Computed values

the Boltzmann equation for a metal (r2SCAN, scaled by Ziman's formula, with PBEsol's spin-orbit correction) run on Pd3BaSb (space group #74) finished: phonon-limited resistivity at 77 K by Ziman's formula in r2SCAN, with any correction for spin-orbit coupling = 7.86 μΩ cm
r2SCAN meta-GGA run on chalcopyrite ZnGeP2 (space group I-42d) finished: theoretical Kane energy of the transition across the least direct gap = 0.00 eV
r2SCAN meta-GGA run on SrAu5Cd (space group I-4m2), no spin finished: shear modulus = 21.1 GPa, Young's modulus = 59.1 GPa
r2SCAN+rVV10 run on Sc3HfO (space group P4/mmm) finished: net moment = 0.00 μB per atom
r2SCANh run on Nb7Li3O19 (space group #176) finished: volume = 11.5 Å³ per atom
r2SCAN, on the structure from r2SCAN+rVV10, of the electrons alone, at long wavelengths run on ordered GeSe0.5S0.5 (space group #11) finished: refractive index in r2SCAN = 3.436, birefringence in r2SCAN = 0.154
r2SCAN meta-GGA run on ordered In0.5Ga0.5As0.5P0.5 (space group #160), (01-15) surface plane finished: surface energy = 0.78 J/m²
HSE06 hybrid DFT run on cubic BaSnO3 (space group Pm-3m) finished: theoretical band gap = 2.51 eV [experiment: band gap 2.97 eV (cubic perovskite, single crystal, 300 K, STEM-EELS)]
r2SCAN+rVV10 run on CdAg2SiSeS3 (space group #8) (remark: without LO-TO splitting) finished: top optical phonon = 507 cm⁻¹
r2SCANh run on PaLaTe4 (space group #166) finished: net moment = 0.00 μB per atom
HSEsol run on CsEr3Se5 (space group Pnma) finished: energy of formation = -2.10 eV per atom
phonons alone in r2SCAN, at 300 K run on In3Se4 (space group R-3m) finished: mean free path of electrons at 300 K in r2SCAN, with any correction for spin-orbit coupling = 5.1 nm, phonon-limited resistivity at 300 K = 99.30 μΩ cm
HSE06 hybrid DFT run on Ruddlesden-Popper distrontium titanate, temperature: 300 finished: lattice thermal conductivity in its best direction at 300 K by the Boltzmann equation in HSE06 = 6.25 W/(m K), mean lattice thermal conductivity with one isotope of each element at 300 K by the Boltzmann equation in HSE06 = 5.74 W/(m K), share of the heat-carrying phonons' scattering that is by four-phonon collisions at 300 K by the Boltzmann equation in HSE06 = 11.6 %, free path beyond which half of the heat is carried at 300 K by the Boltzmann equation in HSE06 = 8.0 nm, lattice thermal conductivity along a at 300 K by the Boltzmann equation in HSE06 = 6.25 W/(m K), lattice thermal conductivity along b at 300 K by the Boltzmann equation in HSE06 = 6.25 W/(m K) [experiment: Sr2TiO4 (I4/mmm): thermal conductivity 2.9 W/(m K) (film, 200 nm, along c, 295 K, time-domain thermoreflectance)]
r2SCAN meta-GGA run on GaCdAgTe3 (space group #122), (105) surface plane (remark: perhaps lowered by a distortion) finished: surface energy = 0.30 J/m²
r2SCAN meta-GGA run on SrMg2Au4 (space group I4/mmm) finished: density = 10.69 g/cm³, energy above competing phases = 22 meV/atom, cohesive energy = 3.37 eV/atom, states at Fermi level = 0.22 per eV per atom
r2SCAN meta-GGA run on Ti4CN3 (space group #166) finished: bulk modulus = 288 GPa
r2SCAN meta-GGA run on Rh8TmCa3 (space group #160), (0001) surface plane finished: surface energy = 1.52 J/m²
r2SCAN+rVV10 run on SrIn2O4 (space group Pnma) finished: lowest optical vibration = 73 cm⁻¹, highest vibration at Γ, with the longitudinal shift = 614 cm⁻¹, total width of the hyperbolic ranges = 170 cm⁻¹, lowest polar vibration = 104 cm⁻¹
r2SCAN+rVV10 run on Sn2InCo3 (space group #191) finished: bulk modulus = 116 GPa
r2SCAN+rVV10 run on B2 RhMg finished: bulk modulus = 133 GPa
HSE06 hybrid DFT run on Tl3GeTe3 (space group P-1) finished: theoretical band gap = 1.02 eV
r2SCAN meta-GGA run on Y5CSe4 (space group I4/m) finished: least plasma energy over polarisations = 4.20 eV, ratio of the second-greatest to the greatest of the three principal plasma energies = 0.84, share of sunlight that a flat surface absorbs = 55 %, plasmonic quality −ε1/ε2 at 1550 nm = 2.61, reflectance at 1550 nm = 87 %, contrast of the reflectance between polarisations at 1550 nm = 9 points
HSE06 hybrid DFT run on GaMg2AsN4 (space group #31), temperature: 300 finished: lattice thermal conductivity in its best direction at 300 K by the Boltzmann equation in HSE06 = 68.60 W/(m K), mean lattice thermal conductivity with one isotope of each element at 300 K by the Boltzmann equation in HSE06 = 63.12 W/(m K), share of the heat-carrying phonons' scattering that is by four-phonon collisions at 300 K by the Boltzmann equation in HSE06 = 2.1 %, free path beyond which half of the heat is carried at 300 K by the Boltzmann equation in HSE06 = 296.0 nm, lattice thermal conductivity along a at 300 K by the Boltzmann equation in HSE06 = 68.60 W/(m K), lattice thermal conductivity along b at 300 K by the Boltzmann equation in HSE06 = 46.87 W/(m K)
PBEsol, with the gap widened to HSE06's run on ErCsSe2 (space group #166) (remark: 4f levels left out) finished: electronic permittivity with the gap widened to HSE06's = 5.2, static permittivity with the gap widened to HSE06's = 14.1